According to PBE+D3, BiSbTe3 (space group P2/m) has a mean atomic volume of 34 Å³/atom.
According to DFT-LDA, neutral Si_{Ge} in Si3GeSn2 (space group P3m1) (cell size N_atoms = 24) has a DOS near EF (about ±0.4 eV) of 0.101 states/eV per atom.
According to PBE+D3(BJ), a neutral O interstitial in Se (space group P3121) (27-atom cell) has a maximum host-atom displacement Δr_max of 0.478 Å.
In the lab, MoS2 (P63/mmc) shows an electron affinity of 4 eV. According to PBE+D3(BJ), a two-dimensional (2D) nanosheet of 3R-MoS2 (space group R3m) (2-layer) (remark: doubtful) has an electron affinity (EA) of 4.1 eV.
According to PBE+D3(BJ), a two-dimensional (2D) nanosheet of ordered GaSe0.5S0.5 (space group P3m1) (2-layer) (remark: doubtful) has an electron affinity (EA) of 4.3 eV.
At the DFT (PBEsol) level, the manganese cadmium silicide Mn2CdSi (space group P4/mmm) shows a mean atomic volume of 13 Å³/atom.
According to AM05, neutral V_{Si} (site 2 of 2) in ordered Hf0.5Zr0.5SiO4 (space group I-4m2) (cell size N_atoms = 36) has a total spin moment per cell of 4 μB and a largest local spin magnetic moment μ_spin of 0.798 μB.
According to rSCAN, neutral V_{Al} (site 1 of 3) in Al6P5N (space group P31m) (supercell size: 36 atoms, reference: pure elements) (remark: doubtful: it includes the strain energy of another functional's geometry) has a formation enthalpy of 5.5 eV.
At the r2SCAN meta-GGA level, Ge2BiSb3Te8 (space group Pm) shows a calculated smallest direct gap of 0.228 eV.
In experiments on the (110) surface of GaAs (F-43m), the electron affinity is 4.07 eV (single crystal, (110) face, photoelectric threshold minus gap). At the DFT-LDA level, a (1 1 0)-oriented surface of gallium arsenide GaAs (film thickness 8.0 Å) shows an electron affinity (EA) of 4.1 eV.
At the r2SCAN meta-GGA level, the (11-20) surface of MgCdSe2 (space group R3m) (10.8 Å film) shows an electron affinity (EA) of 3.8 eV.
According to DFT (PBEsol), a neutral Zn-on-Mg antisite (site 2 of 3) in Mg6ZnO7 (space group C2/m) (42-atom cell, from the pure elements) has a formation enthalpy of 2.8 eV.
According to DFT (PBEsol), neutral V_{Al} (6-fold site) in aluminum sulfide Al3S4 (space group Fd-3m) (cell size N_atoms = 56) has a mean outward displacement of first-shell atoms from the defect site of -0.007 Å and a maximum host-atom displacement Δr_max of 0.136 Å.
According to r²SCAN+rVV10, a two-dimensional (2D) nanosheet of ordered GeSb2Se0.5Te3.5 (space group Cm) (layer count 1) has a cleaving energy of 0.3 J/m2.
At the BLYP level, the (010) surface of Ta2NbCN2 (space group Amm2) (13.7 Å film) (remark: doubtful: it includes the strain energy of another functional's geometry) shows a γ_surf of 2.8 J/m2.
According to PBE+D3(BJ), neutral O_{i} in TiSnS3Se (space group P3m1) (+1.6% biaxial strain in the (0001) plane, 24-atom supercell) has a maximum host-atom displacement Δr_max of 1.126 Å.
According to DFT (PBEsol), neutral V_{Al} (site 1 of 2) in aluminum fluoride AlF3 (space group Cmcm) (cell size N_atoms = 24) has a mean outward displacement of first-shell atoms from the defect site of -0.048 Å and a maximum host-atom displacement Δr_max of 0.321 Å.
According to DFT (PBE), the tetragonal WSi2 (0 0 1) surface (film thickness 11.8 Å) has a γ_surf of 2.5 J/m2.
At the r²SCAN+SOC level, the Ru (0001) surface (film thickness 12.7 Å) (remark: doubtful: it includes the strain energy of another functional's geometry) shows a γ_surf of 2.8 J/m2.
According to DFT (PBEsol), a neutral Ge vacancy (site 2 of 5) in Ge5Si7 (space group Cm) (36-atom cell) has a mean outward displacement of first-shell atoms from the defect site of -0.355 Å and a maximum host-atom displacement Δr_max of 0.658 Å.
According to r2SCAN meta-GGA, Br_{Se} in ordered HgS0.5Se0.5 (space group P3m1) (1/9 substitution) has a unit cell dimension a of 4.309 Å, a c-axis length of 7.052 Å, an average of the 4 shortest interatomic distances from the doping site of 2.995 Å and a ΔV/V (per-atom volumes) of 1.486 %.
According to DFT (PBEsol), KLiHfN2 (space group P-4m2) has a calculated electronic band gap of 1.7 eV.
In experiments on MgS (Fm-3m), the volume is 17.61 Å³/atom (diffraction). According to DFT-LDA, rocksalt MgS has a mean atomic volume of 17 Å³/atom.
According to PBE+D3(BJ), Zn3O2S (space group Imm2) has a mean atomic volume of 14 Å³/atom.